First-principles data

rev-vdW-DF2 run on TiTeSe (P3m1) finished: ΔHf = -0.95 eV per atom
PBEsol run on ScCl3, atomically thin sheet finished: ionization energy = 8.13 eV
PBE+D3(BJ) run on hexagonal ZrMoS4 (No. 187) finished: average volume per atom = 19.3 Å³/atom
PBE run on tetragonal YCrO4 (No. 88) finished: calculated bandgap energy = 0.00 eV
PBEsol run on orthorhombic TiWO5 (No. 38), ε_biax = -1.2% in the (001) plane finished: calculated bandgap energy = 0.00 eV
PBEsol run on trigonal Rb2PtC2 (No. 164) finished: average volume per atom = 25.7 Å³/atom; vs lab value: volume = 26.08 Å³/atom (diffraction)
PBE+D3(BJ) run on hexagonal ReAsF (No. 187), under 1.5 GPa pressure finished: electronic DOS in a window of about ±0.2 eV centered on the Fermi energy = 0.658 states/eV per atom
PBE+D3(BJ) run on hexagonal In2SeS (No. 187), ε_biax = +3% in the (0001) plane finished: εzz (z normal to the (0001) plane) = -2.287 %
HSE06 run on monoclinic Mg5ZnO6 (No. 10), strained +1.5% in shear between [001] and [100] finished: calculated bandgap energy = 5.19 eV
rSCAN run on orthorhombic FeCoNi2 (No. 65) finished: net magnetization = 1.54 Bohr magnetons per atom
GW (G0W0 from PBE) run on BaCaO2 (P-6m2) finished: calculated Eg (direct) = 4.363 eV
PW91 run on Sc2Ag5Al (R-3m) finished: electronic DOS in a window of about ±0.2 eV centered on the Fermi energy = 0.611 states/eV per atom
PBE run on rhombohedral W5Re12Mn12 (No. 160) finished: calculated lowest unoccupied minus highest occupied band energy on the Brillouin-zone sampling grid (can exceed the band gap, 0 if smaller than 0.1 eV) = 0.00 eV
revTPSS run on monoclinic TiSiGe (No. 12), ε_biax = +2.4% in the (001) plane finished: calculated bandgap energy = 0.00 eV
PET-OMat-S (machine-learned potential) run on orthorhombic TiWAs2 (No. 44), ε_biax = -0.5% in the (010) plane finished: average volume per atom = 16.6 Å³/atom
PBE run on alpha-NaOH (Cmcm), -0.5% uniaxial strain along [100] (remark: doubtful) finished: hole effective mass mh* harmonically averaged over directions = 1.488 m_e